DFT results

When GeTe (Fm-3m) is measured, the volume is 26.81 Å³/atom (diffraction). PBE predicts that α-GeTe (space group R3m, No. 160) has a V/N of 27.9 A^3/atom. In the lab, Cu2ZnSnS4 (I-4) shows a volume of 20.02 Å³/atom (293 K, diffraction). MACE-MPA-0 (machine-learned potential) gives kesterite-type Cu2ZnSnS4 a V/N of 20.4 A^3/atom. PBEsol predicts that orthorhombic Co3Ag (space group Pmmm, No. 47) has a V/N of 12.1 A^3/atom. PBEsol gives monoclinic Zr4AgCu (space group C2/m, No. 12) (+1.5% uniaxial strain along [010]) a V/N of 19.8 A^3/atom. PET-OMat-S (machine-learned potential) gives CsCu3S2 (space group C2/m) a V/N of 19.8 A^3/atom. Experiment gives unstrained MoN (P63mc) a volume of 10.01 Å³/atom (diffraction). PBEsol gives hexagonal MoN (space group P63/mmc, No. 194) (+1.6% biaxial strain in the (0001) plane) a V/N of 10.0 A^3/atom. PBE predicts that L12 Ni3Ge (space group Pm-3m, No. 221) has a V/N of 11.5 A^3/atom. MACE-MPA-0 (machine-learned potential) predicts that Ti3Ta3Al2C4 (space group P-3m1) (+0.8% biaxial strain in the (11-20) plane) has a V/N of 13.1 A^3/atom. PET-MAD-S 1.6 (machine-learned potential) predicts that Sc2InAlN4 (space group R3m) (+0.5% biaxial strain in the (0001) plane) has a V/N of 10.9 A^3/atom. PET-OMat-S (machine-learned potential) gives rhombohedral HgCdSTe (space group R3m, No. 160) a V/N of 31.5 A^3/atom. LDA gives rhombohedral PbBeS2 (space group R3m, No. 160) a V/N of 21.3 A^3/atom. In experiments on SiO2 (P3121), the volume is 12.58 Å³/atom (diffraction). MACE-MPA-0+D3(BJ) (machine-learned potential) gives fluorite-type SiO2 (space group Fm-3m) a V/N of 7.8 A^3/atom. PBEsol gives orthorhombic CuNi3Ag2Sn2 (space group Pmm2, No. 25) (remark: doubtful: it relaxed to a cell whose proportions differ from the given one's by over 8%) a V/N of 14.5 A^3/atom. rev-vdW-DF2 gives orthorhombic ordered GeSe0.5S0.5 (space group Pmc21, No. 26) a V/N of 22.3 A^3/atom. In the lab, InN (P63mc) at ambient pressure shows a volume of 15.39 Å³/atom (diffraction). GFN1-xTB (tight binding) predicts that InN (space group F-43m) (at 4.5 GPa) has a V/N of 16.5 A^3/atom. MEAM (force field) gives monoclinic Ni3Al4 (space group C2/m, No. 12) (+0.5% uniaxial strain along [010]) (remark: doubtful: it relaxed to a cell whose proportions differ from the given one's by over 8%) a V/N of 14.0 A^3/atom. PET-MAD-S 1.6 (machine-learned potential) gives monoclinic Si2GeN4 (space group P21/m, No. 11) a V/N of 11.0 A^3/atom. LDA predicts that cubic In4Bi3Sb (space group P-43m, No. 215) has a V/N of 35.9 A^3/atom. PBEsol gives tetragonal La2CdSiO6 (space group P4/mmm, No. 123) a V/N of 12.5 A^3/atom. Experiment gives AgO (P21/c) a volume of 13.33 Å³/atom (diffraction). PBEsol predicts that AgO (space group P21/c) has a V/N of 13.3 A^3/atom. rigid-ion Morse (force field) predicts that B8 BaO (-1.6% uniaxial strain along [1-100]) has a V/N of 20.8 A^3/atom. MACE-MPA-0 (machine-learned potential) predicts that tetragonal SbO2Br (space group P4/mmm, No. 123) has a V/N of 20.9 A^3/atom. PBEsol gives orthorhombic ordered Ga0.5Al0.5P (space group Pmc21, No. 26) (+2.4% uniaxial strain along [001]) a V/N of 20.6 A^3/atom. PBE gives trigonal ordered Mg0.5Cd0.5Se (space group P3m1, No. 156) a V/N of 28.3 A^3/atom.